First-principles data

Compound & Symmetry & Case & Theory & Remark & Result & measured \\
\hline
Sr$_{2}$SH$_{2}$ & No. 139 & - & HSE06 & without LO-TO splitting & highest optical phonon frequency at Γ 978 cm^-1 & - \\
Nb$_{4}$Rh$_{4}$BiSb$_{3}$ & No. 215 & - & HSE06 & - & net spin moment 0.33 μB/atom & - \\
LaIr$_{2}$GeSi & No. 107 & - & AM05 & - & volume per atom 17.7 Å³ per atom & - \\
Pb$_{3}$MgSe$_{2}$Te$_{2}$ & No. 160 & - & PBEsol & - & E$_{form}$ -0.57 eV/atom & - \\
YFeB & No. 129 & - & PBEsol & doubtful: it relaxed to a cell whose proportions differ from the given one's by over 8% & net spin moment 0.27 μB/atom & - \\
KSbS$_{2}$ & No. 15 & uniaxially strained by -0.75% along [010] & PBEsol & - & minimum optical phonon frequency ω$_{min}$ at the Γ point (imaginary modes negative) 54.12 cm^-1; average κ$_{L}$ at room temperature 1.340 W m⁻¹ K⁻¹; κ$_{l}$,avg (300 K, no isotope scattering) 1.344 W m⁻¹ K⁻¹ & unstrained KSbS2 (C2/c): thermal conductivity 1.58 W/(m K) (300 K) \\
Ra$_{2}$LaSbO$_{6}$ & No. 148 & - & r2SCAN & - & one-third of the trace of the high-frequency dielectric tensor 4.066; directionally averaged long-wavelength refractive index 2.017; birefringence n$_{∥}$ − n$_{⊥}$ relative to the optic axis -0.003 & - \\
MgCdGe$_{2}$As$_{4}$ & No. 82 & uniaxially strained by -1% along [100] & PBE0 & - & calculated minimum direct band gap 1.690 eV; E(ε) − E(0) 0.469 meV/atom; uniaxial normal stress (compression negative) -0.595 GPa & - \\
IrIn6 & P4/mmm & - & HISS & - & minimum optical phonon frequency ω$_{min}$ at the Γ point (imaginary modes negative) 27.72 cm^-1 & - \\
TaAu & P4/mmm & - & r2SCAN & - & minimum optical phonon frequency ω$_{min}$ at the Γ point (imaginary modes negative) 104.0 cm^-1 & - \\
Y$_{6}$Zn$_{4}$GaSn & No. 12 & - & BEEF-vdW & - & volume per atom 23.7 Å³ per atom & - \\
CaGa$_{2}$SiPN$_{3}$ & No. 8 & - & SevenNet-0 (machine-learned potential) & - & θ$_{D}$ from elastic constants 360.5 K & - \\